First-principles data

Within GGA-PBE, Tl₃AsSe₂S (Cm) (remark: doubtful: it includes the strain energy of another functional's geometry) is found to have an energy of mixing from Tl3AsSe3 and Tl3AsS3 in the R3m structure of 1.158 meV/atom.
Within optB88-vdW, the (110) surface of B2 NiAl (Pm-3m) (4.1 Å film) is found to have a work function of 5.0 eV. When it is measured, the work function is 4.81 eV (CsCl structure (B2), (110) face, photoemission low-energy cutoff).